DFT results

Crystal; Symmetry; Case; Theory; Remark; Result; experiment
C4H7I2NO2; Cc; -; DD-r2SCANH+SOC; -; theoretical energy band gap 4.7 eV; -
MoP2; C2/m; -; rev-vdW-DF2; -; near-Fermi-level density of states (DOS, window half-width ≈ 0.2 eV) 0.247 states/eV per atom; -
chalcopyrite copper gallium selenide; -; -; DFT (PBEsol); -; atomic volume 22 Å3/atom; volume = 21.76 Å³/atom (293 K, diffraction)
Pb2Hf2ZrO8; #12; -; DFT (PBEsol); -; atomic volume 15 Å3/atom; -
CaYCo2Si; #44; -; HSE06 hybrid DFT; -; atomic volume 18 Å3/atom; -
Ag2Ga2Se3S; #42; -; HSE06 hybrid DFT; -; theoretical E_g (direct) 1.395 eV; -
GeSn8C; #8; -; GAM; -; near-Fermi-level density of states (DOS, window half-width ≈ 0.2 eV) 0.150 states/eV per atom; -
Pt3SeS5; #146; -; rev-vdW-DF2; -; heat of formation -0.5 eV/atom; -
COTe; R3m; +2% uniaxial strain along [11-20]; SCAN0; -; theoretical E_g (direct) 5.019 eV; -
Cs3SbF6; #146; -; HSE06 hybrid DFT; doubtful; effective mass of electrons 1.41 mₑ; -
FeCo3Ni3; P63/m; -1.2% biaxial strain in the (0001) plane; r2SCAN meta-GGA; -; "near-Fermi-level density of states (DOS, window half-width ≈ 0.4 eV) 0.651 states/eV per atom; spin polarization around the Fermi energy -58.17 %; max. atomic spin moment m_s 2.969 Bohr magnetons; strain energy 4.749 meV/atom; avg. in-plane stress (+ = tension) -6.112 GPa"; -
Ba3Zn2Sn2Pb2; #8; -; HSE06 hybrid DFT; -; near-Fermi-level density of states (DOS, window half-width ≈ 0.2 eV) 0.153 states/eV per atom; -